Calculated properties

TiB$_{3}$ (R$\bar{3}$m, no. 166) | rMS-RPBEl | energy of formation: -0.55 eV/atom
PbPtO3 (Cmcm) | DFT (LDA) (remark: doubtful: it includes the strain energy of another functional's geometry) | energy of formation: -1.06 eV/atom
MoAg4 (I4/mmm) | DFT-r2SCAN | energy of formation: 0.26 eV/atom
Cu$_{4}$ZnHgGe$_{2}$S$_{2}$Se$_{6}$ (Cm, no. 8) | GAM | energy of formation: -0.21 eV/atom
Ag2ZrWO6 (R3) | DFT-r2SCAN | energy of formation: -2.07 eV/atom
Al$_{3}$SiCP$_{2}$N (P1, no. 1) | WC (remark: doubtful: it includes the strain energy of another functional's geometry) | energy of formation: -0.43 eV/atom
ζ-V$_{4}$C$_{3}$ | RPA@r2SCAN | energy of formation: -0.52 eV/atom
Sc2PdNi3Al2 (P3m1) | DFT-r2SCAN | energy of formation: -0.67 eV/atom
Mg$_{3}$Cu$_{4}$Sn (I4/mmm, no. 139) | SOGGA | energy of formation: -0.07 eV/atom
CsIrS2 (R3m) | MACE-MPA-0 (machine-learned potential) | energy of formation: -0.60 eV/atom
LiO$_{8}$ (Cm, no. 8) | DFT-r2SCAN | energy of formation: -0.21 eV/atom
Ag$_{2}$HfSeO$_{6}$ (R3, no. 146) | TPSS | energy of formation: -1.20 eV/atom
Pb$_{3}$H$_{4}$Br$_{2}$ (P$\bar{3}$m1, no. 164) | SevenNet-l3i5 (machine-learned potential) | energy of formation: 0.08 eV/atom
Sr$_{2}$ScTaO$_{6}$ (P4/mmm, no. 123) | DFT-PBEsol | energy of formation: -3.24 eV/atom
C$_{6}$H$_{6}$AlIO$_{2}$ (P$\bar{1}$, no. 2) | DFT-r2SCAN (remark: doubtful: it includes the strain energy of another functional's geometry) | energy of formation: -0.45 eV/atom
Y$_{3}$In$_{5}$ (Cmmm, no. 65) | DFT-r2SCAN | energy of formation: -0.57 eV/atom
CoAl$_{2}$TeO$_{8}$ (Cmmm, no. 65) | LAK (remark: doubtful: it includes the strain energy of another functional's geometry) | energy of formation: -2.10 eV/atom
ZrNbSn2S8 (Pm) | r2SCAN+D3(BJ) | energy of formation: -1.00 eV/atom
Ti$_{4}$PdPtNi$_{2}$Si$_{4}$ (Pm, no. 6) | DFT-HSE06 | energy of formation: -0.87 eV/atom
CdTiO$_{3}$ (I4/mcm, no. 140) | TPSS (remark: doubtful: it includes the strain energy of another functional's geometry) | energy of formation: -2.24 eV/atom; vs experimental value: CdTiO3 (R-3): formation enthalpy -1231 kJ/mol (298 K, Barin's thermochemical tables)
Ag$_{2}$CuSn$_{2}$ (I4mm, no. 107) | DFT-HSE06 | energy of formation: 0.08 eV/atom
HfPtCuIn (F-43m) | DFT-HSE06 | energy of formation: -0.71 eV/atom
P$_{9}$Se$_{4}$S$_{2}$ (P$\bar{1}$, no. 2) | BEEF-vdW (remark: doubtful: it includes the strain energy of another functional's geometry) | energy of formation: 0.06 eV/atom
HfZr$_{2}$Pt$_{2}$NiAl$_{3}$ (Imm2, no. 44) | DFT-HSE06 (remark: doubtful: it includes the strain energy of another functional's geometry) | energy of formation: -1.05 eV/atom
Rh5GaAs (P4/mmm) | PET-OMat-S (machine-learned potential) | energy of formation: -0.27 eV/atom
ZrRuSi (P2$_{1}$/m, no. 11) | r2SCAN+SOC (remark: doubtful: it includes the strain energy of another functional's geometry) | energy of formation: -0.94 eV/atom
cubic perovskite CsMgF$_{3}$ | DFT-HSE06 | energy of formation: -3.28 eV/atom
TiVS$_{2}$ (P$\bar{3}$1m, no. 162) | DFT-PBEsol | energy of formation: -1.31 eV/atom
Rh$_{3}$Zn$_{2}$Sb (P$\bar{3}$m1, no. 164) | rSCAN (remark: doubtful: it includes the strain energy of another functional's geometry) | energy of formation: -0.48 eV/atom
In$_{7}$P$_{4}$As$_{3}$ (R3m, no. 160), ordered, space group R3m, 14% unlike pairs | DFT-PBEsol | energy of formation: -0.19 eV/atom
CaClI (C2/m, no. 12) | PBEsol+D3(BJ) | energy of formation: -2.45 eV/atom
MoGe$_{2}$ (P6$_{2}$22, no. 180) | SCAN | energy of formation: -0.13 eV/atom